Computed values

## monoclinic C22H14N2 (P21/c), at 1 GPa
r2SCAN+D3(BJ) results
remark: doubtful: two programs disagree under rVV10
lattice parameter b: 5.096 Å
change in cell volume: -5.531 %

## tetragonal ZrHf4N4 (I4/m), (001) plane strained biaxially by -1%
hybrid DFT (HSE06) results
average volume per atom: 12.8 Å³/atom

## NiAs-type MgTe (P63/mmc), (0001) plane strained biaxially by +3%
hybrid DFT (HSE06) results
conduction-band effective mass: 0.27 m_0

## orthorhombic CoTaSi (Pnma)
hybrid DFT (HSE06) results
calculated band gap E_g: 0.00 eV

## hexagonal NbLiO2 (P63/mmc), -2.4% axial strain in the [11-20] direction
DFT (r2SCAN) results
average volume per atom: 9.4 Å³/atom
experimental value: unstrained NbLiO2 (P63/mmc): volume = 9.66 Å³/atom (diffraction)

## YIn2AlN4 (P4/mmm)
SCAN results
conduction-band effective mass: 0.09 m_0

## Dy2Si2O7 (C2/m)
SevenNet-l3i5+D3(BJ) (machine-learned potential) results
bulk modulus B: 144 GPa

## Co2Fe5Ni5 (C2/m)
DFT (r2SCAN) results
theoretical density: 8.563 g/cm³
nearest-neighbor distance averaged over all atoms: 2.448 Å
lattice parameter a: 11.00 Å
lattice parameter b: 3.621 Å
lattice constant c: 7.627 Å
β angle of the conventional unit cell: 118.1 °

## BaAgZn6 (P4/mmm)
hybrid DFT (HSE06) results
calculated band gap E_g: 0.00 eV

## rhombohedral MoS2, [11-20]–[0001] shear strain: +2.25%
DFT (LDA) results
E_strain: 0.666 meV atom⁻¹
shear stress τ: 0.578 GPa

## Fr2HfCl6 (P-3m1)
HSE06+BSE results
binding energy of the first direct exciton: 2.219 eV
energy of the first bright exciton: 3.983 eV
real part of the complex refractive index at 589 nm with excitonic effects: 1.842

## C4H6N2Te3 (P21/c)
r2SCAN+D4 results
remark: doubtful: it includes the strain energy of another functional's geometry
formation energy per atom: 0.20 eV atom⁻¹

## ThZrTiO6 (Cm), -0.8% uniaxial strain along [100]
DD-RSH-CAM+SOC results
calculated band gap E_g: 6.38 eV

## cubic CdAg3 (Pm-3m)
DFT (PBEsol) results
DOS within ~0.2 eV of E_F: 0.266 states/eV per atom
Fermi-surface average of v_F: 12.79 10⁵ m/s

## Bi2Te3-type In2Te3 (R-3m), [11-20] axis strained by +2.25%, remaining dimensions unchanged
HSE06+D3(BJ) results
calculated band gap E_g: 0.00 eV
experimental value: unstrained In2Te3 (sphalerite, high-temperature, F-43m): band gap = 1.0 eV (298 K, approximate)

## tetragonal AlRhTa4 (I422)
DFT (LDA) results
formation energy per atom: -0.19 eV atom⁻¹

## monoclinic Ga2MgSrBaP4 (Cm)
DFT (r2SCAN) results
average volume per atom: 23.0 Å³/atom

## MgIn2O4 (Cmce), on the lattice of MgLa2O4
MS1 results
calculated band gap E_g: 0.55 eV

## monoclinic Cr2Na2O7 (C2/m)
DFT (PBEsol) results
remark: doubtful
conduction-band effective mass: 3.68 m_0

## Sc6MoO12 (R-3)
PET-OMAD-S (machine-learned potential) results
C44: 90.50 GPa
Poisson's ratio (Hill): 0.302
longitudinal acoustic velocity (polycrystalline average): 7.887 km s⁻¹
transverse sound velocity v_t of the polycrystalline aggregate: 4.199 km s⁻¹
θ_D from elastic constants: 625.1 K

## CuAl2-type FeGe2, +3% axial strain in the [100] direction
DFT (r2SCAN) results
spin polarization near the Fermi level: -0.83 %
maximum local spin moment: 2.120 Bohr magnetons
E_strain: 8.478 meV atom⁻¹
uniaxial stress (tension positive): 6.491 GPa
experimental value: unstrained FeGe2 (I4/mcm): ordered moment = 1.2 μB (for Fe)

## tetragonal Fe5ZrSc4 (P4/mmm), at 6 GPa
DFT (PBEsol) results
remark: doubtful
spin polarization near the Fermi level: -54.78 %

## Zn3Hg5Se4Te4 (Cm), P1 order with 50% unlike pairs
DFT (PBEsol) results
energy per atom referenced to the Cm-ordered phase with 58% unlike pairs: 2.818 meV atom⁻¹

## tetragonal ScCs2I5 (P4/mmm), [001] axis strained by +1.5%, remaining dimensions unchanged
optB86b-vdW results
calculated minimum direct band gap: 1.987 eV